Simulation summary

| formula | symmetry | system | theory | remark | result | lab value |
|---|---|---|---|---|---|---|
| Ba3H2Si2O6 | R-3m | - | r²SCAN+rVV10 | - | bulk modulus 77 GPa | - |
| rhombohedral LiAlSn2F12 | No. 148 | - | DFT-r2SCAN | - | density 4.24 g/cm³; energy above competing phases 7 meV/atom; cohesive energy 4.43 eV/atom | - |
| chalcopyrite copper indium telluride | - | - | HSE06+D3 | - | net magnetic moment 0.00 μB/atom | - |
| tetragonal Mg11Hg4SiTe16 | No. 121 | - | HSEsol | - | calculated band gap 0.66 eV | - |
| rhombohedral Ti3Co4Be7Si | No. 166 | - | DFT-r2SCAN | - | density 4.97 g/cm³; energy above competing phases 101 meV/atom; cohesive energy 4.57 eV/atom; states at Fermi level 0.31 per eV per atom | - |
| orthorhombic perovskite strontium zirconate | No. 62 | (100) surface plane | DFT-r2SCAN | on (100), nearest to O | barrier to splitting gaseous H2 in r2SCAN 0.13 eV; barrier to splitting adsorbed H2 in r2SCAN 0.25 eV; transition-state energy for splitting H2 in r2SCAN 0.13 eV | - |
| garnet Y3Fe3Sc2O12 | - | - | r²SCAN+U | - | calculated band gap 2.92 eV | - |
| hexagonal ordered Cs0.25Rb0.75VF3 | No. 194 | - | r²SCAN+U | - | density 4.17 g/cm³; energy above competing phases 48 meV/atom | - |
| Cu2CdSiS4 | P21/m | - | r²SCAN+rVV10 | - | volume 19.3 Å³/atom | Cu2CdSiS4 (Pmn21): volume = 19.24 Å³/atom (diffraction) |
| monoclinic Tl2Cr3O12 | No. 15 | - | r²SCAN+U | - | density 5.91 g/cm³; energy above competing phases 87 meV/atom | - |
| orthorhombic BaAl4O7 | No. 31 | - | DFT-r2SCAN | - | bulk modulus 47 GPa | - |
| triclinic copper metavanadate | No. 2 | - | r²SCAN+U | - | density 3.96 g/cm³; energy above competing phases -3 meV/atom | - |
| monoclinic Rb2Cu2ThS4 | No. 12 | - | DFT-HSE06 | - | calculated band gap 2.11 eV | - |
| orthorhombic Na2LiAgP2O7 | No. 20 | - | r²SCAN+rVV10 | - | net magnetic moment 0.00 μB/atom | - |
| orthorhombic ZnGa2TiN4 | No. 31 | Mg_{Ga} defect | the study of a defect (r²SCAN, against HSE06's band edges, with one trapped carrier's self-interaction removed) | - | defect's formation energy in mid-gap, under the growth that favours it 0.74 eV | - |
| rhombohedral Ta2IrAl3 | No. 166 | - | DFT-r2SCAN | - | net magnetic moment 0.00 μB/atom | - |